Pb2Sn(PO4)2 in C2/c; vdW-DF3-opt2; theoretical bandgap: 2.96 eV
Zn2OF2 in P-3m1; hybrid DFT (HSE06); theoretical bandgap: 4.13 eV
monoclinic NdBO₃ in P2₁/m; DFT (r2SCAN) (remark: 4f levels left out); theoretical bandgap: 4.95 eV
hexagonal ScAs in P6₃/mmc; hybrid DFT (HSE06); theoretical bandgap: 0.00 eV; vs measured: ScAs (Fm-3m): band gap 0 eV (metallic, no gap)
monoclinic TlLaI₄ in C2/m; hybrid DFT (HSE06); theoretical bandgap: 2.67 eV
tetragonal La₂LuO₄I in P4/mmm; hybrid DFT (HSE06); theoretical bandgap: 3.59 eV
tetragonal KAlF₄ in P4/mbm; DFT (r2SCAN); theoretical bandgap: 8.18 eV
monoclinic ordered Ga₁.₁₂₅Al₀.₈₇₅O₃ in Pm; DFT (r2SCAN); theoretical bandgap: 3.84 eV